DFT results

Formula; Space group; System; Method; Remark; Result; observed
HfTi2NbN4; P2/m, #10; -; DFT-PBEsol; doubtful: it includes the strain energy of another functional's geometry; enthalpy of formation -1.75 eV atom⁻¹; -
ordered GaP0.5As0.5; P3m1, #156; -; r2SCAN+D3(BJ); doubtful: it includes the strain energy of another functional's geometry; enthalpy of formation -0.46 eV atom⁻¹; -
BP; P-6m2; -2% biaxial strain in the (0001) plane; rev-vdW-DF2; doubtful; elastic strain energy 21.87 meV per atom; -
MnZnO2; P3m1; +3% biaxial strain in the (0001) plane, other dimensions held; DFT-PBE; -; "density of states N(E) averaged over approximately E_F ± 0.2 eV 0.095 states/eV per atom; spin polarisation of the electronic states near the Fermi level 77.84 %; maximum site-projected spin moment 4.544 Bohr magnetons"; -
NbW2MoSe8; P-6m2, #187; -; DFT-r2SCAN; doubtful: it includes the strain energy of another functional's geometry; enthalpy of formation -0.72 eV atom⁻¹; -
TiVN2; Pmm2, #25; biaxially strained by +2% in the (010) plane; LAK; -; "density of states N(E) averaged over approximately E_F ± 0.2 eV 0.793 states/eV per atom; avg. Fermi velocity v_F 1.990 10⁵ m/s; elastic strain energy 15.74 meV per atom; half-trace of the in-plane stress tensor (compression negative) 13.36 GPa"; -
Pb4S2TeSe; Pm, #6; -; rVV10; -; "ρ 7.380 g/cc; ⟨d_NN⟩ 2.931 angstrom; a-axis length 4.424 angstrom; cell parameter along the b axis 4.402 angstrom; unit-cell edge length c 12.70 angstrom; lattice parameter β (conventional cell) 90.11 degrees"; -
Y2ScInN4; R3m, #160; under an applied pressure of 4 GPa; DFT-PBEsol; -; "a-axis length 3.329 angstrom; unit-cell edge length c 32.00 angstrom; ρ 6.385 g/cc; ⟨d_NN⟩ 2.318 angstrom; shortest Y nearest-neighbour distance 2.354 angstrom; distance from yttrium to the furthest atom in its first coordination sphere 2.396 angstrom"; -
Hg4SSe3; P3m1; -2.4% biaxial strain in the (0001) plane; DFT-r2SCAN; -; strain component in the direction normal to (0001) 2.209 %; -
La2Si2O7; Fd-3m; -; DFT-PBEsol; -; m_e* 0.35 mₑ; -
GaN; P-6m2, #187; -; SCAN; -; atomic volume 9.9 Å³/atom; GaN (P63mc): volume = 11.52 Å³/atom (diffraction)
Sr3ZnFe2O6; P4/mmm, #123; -; DFT-PBE; -; total magnetic moment per atom 0.54 Bohr magnetons per atom; -
PdSe; P63/mmc, #194; [0001] axis strained uniaxially by +2%; DFT-PBEsol; -; atomic volume 18.0 Å³/atom; unstrained PdSe (P42/mbc): volume = 19.50 Å³/atom (153 K, diffraction)
CdSnO2; P4/nmm, #129; -; SCAN; -; density of states N(E) averaged over approximately E_F ± 0.2 eV 0.169 states/eV per atom; -
Ge5Si9; R3m, #160; -; RPBE; -; computed band gap E_g 0.46 eV; -
GdWB4; Pbam; -; PBE+U; -; atomic volume 10.8 Å³/atom; -
NiSi; Pmmn; +0.75% biaxial strain in the (001) plane; PET-OMat-S (machine-learned potential); without LO-TO splitting; ω_max(Γ) 414 cm^-1; NiSi (Pnma): highest zone-centre phonon = 398 cm⁻¹ (film, Raman scattering at room temperature)
goethite (HFeO2); Pnma; -; DFT-PBE; not the ground state; "a-axis length 9.934 angstrom; cell parameter along the b axis 3.007 angstrom; unit-cell edge length c 4.642 angstrom; ρ 4.255 g/cc; ⟨d_NN⟩ 1.409 angstrom; shortest O nearest-neighbour distance 1.006 angstrom"; a = 9.956, b = 3.021, c = 4.608 Å (295 K, on the paper's own axes), density = 4.37 g/cm³ (goethite, mineral specific gravity)
NbCoCu; Imma; -; r2SCAN+rVV10; doubtful: the cells may be in different spin or electronic states, so their differences needn't come from the stated change; density of states N(E) averaged over approximately E_F ± 0.2 eV 0.930 states/eV per atom; -
CuTe; P63/mmc, #194; -; r2SCAN+D3(BJ); -; "density of states N(E) averaged over approximately E_F ± 0.2 eV 0.461 states/eV per atom; avg. Fermi velocity v_F 7.711 10⁵ m/s"; -
hexagonal LiI; -; biaxially strained by +1.2% in the (0001) plane; HSE06@PBE; -; computed band gap E_g 5.16 eV; LiI (P63mc): optical gap = 6.12 eV (film, exciton spectrum)
CsCl-type TiPt; -; under an applied pressure of 9 GPa; PET-MAD-S 1.6 (machine-learned potential); -; atomic volume 15.1 Å³/atom; TiPt (Pm-3m) at ambient pressure: volume = 16.26 Å³/atom (diffraction)
In3AlSbAs3; Pmm2; -; PET-MAD-S 1.6 (machine-learned potential); -; "G_VRH 24.94 GPa; Young's modulus (Voigt–Reuss–Hill average) 64.80 GPa"; -
NaCl-type AlSb; -; -; PET-OMAD-S (machine-learned potential); -; relative energy vs. the sphalerite-type polymorph 146.9 meV per atom; -